Q: What does DFT (LDA) give for Ge2OF5 in C2/m (remark: without LO-TO splitting)?
A: The ω_max(Γ) is 804 cm^-1.

When unstrained Cu3TeS3Cl (R3m) is measured, the highest zone-centre phonon is 359 cm⁻¹ (powder, Raman).
Task: estimate the DFT-PBE result for Cu3TeS3Cl in R3m (+1.6% (0001) biaxial strain, out-of-plane dimension fixed) (remark: without LO-TO splitting).
Answer: ω_max(Γ) 320 cm^-1

Task: estimate the DFT-r2SCAN result for YAlO3 in I4/mcm.
Answer: m_e* 0.63 m0

Q: What does rSCAN give for SnReS2Se2 in P3m1?
A: The calculated VBM–CBM gap is 0.00 eV.

Q: What does WC give for calcite-type VBO3 (spin-unpolarized) (remark: doubtful: it includes the strain energy of another functional's geometry)?
A: The ΔE with respect to the FM-initialized state is 831.2 meV per V atom.

Q: What does DFT-r2SCAN give for Ti2IrNiSi2 in Pmn2_1?
A: The distance from Ir to its farthest first-shell neighbor is 2.400 Å.

Q: What does r2SCAN+rVV10 give for Ca2ScNbO6 in P4/mmm?
A: The calculated VBM–CBM gap is 1.67 eV.

Task: estimate the DFT-PBEsol result for Pb2ZrSnO6 in P4mm.
Answer: m_e* 0.37 m0

Task: estimate the DFT-PBEsol result for Cd4Se3Te in P3m1 (+3% uniaxial strain along [0001]) (remark: without LO-TO splitting).
Answer: ω_max(Γ) 188 cm^-1

Task: estimate the optB88-vdW result for 1T-HfSe2 (strained +3.6% in shear between [11-20] and [0001]).
Answer: frequency of the lowest Γ-point optical mode (negative values denote imaginary frequencies) 88.98 cm^-1

Task: estimate the r2SCAN+rVV10 result for ordered Hf0.75Zr0.25O2 in Pm-3m.
Answer: m_e* 0.89 m0

Task: estimate the DFT-PBEsol result for Pb4SnSeTe4 in R3m.
Answer: V/N 31.9 Å³/atom